With HSE, we obtain for Bi2Se3 in C2/m a calculated E_gap of 0.91 eV. As measured, Bi2Se3 (rhombohedral tetradymite, R-3m) has a band gap of 0.22 eV (10 K, luminescence). Calculations on HgAsO3 in P-31m with r²SCAN+D4 yield a calculated E_gap of 1.90 eV. Calculations on gallium monoxide in P6_3/mmc with r²SCAN+rVV10 yield a calculated E_gap of 1.46 eV. With DD-RSH-CAM with spin-orbit coupling, we obtain for CdGe2S4 in I-4 a calculated E_gap of 2.51 eV. Calculations on CuRbTe in Pnma with HSE yield a calculated E_gap of 1.33 eV. With HSE, we obtain for GaEr3S6 in Cmc2_1 (remark: 4f levels left out) a calculated E_gap of 3.09 eV. Experimentally, GaEr3S6 (Cmc21) has a band gap of 3.08 eV (powder, optical absorption edge). With HSE, we obtain for Bi2O2S in Pnnm a calculated E_gap of 1.53 eV. Calculations on OsSr2H6 in Fm-3m with HSE yield a calculated E_gap of 3.69 eV.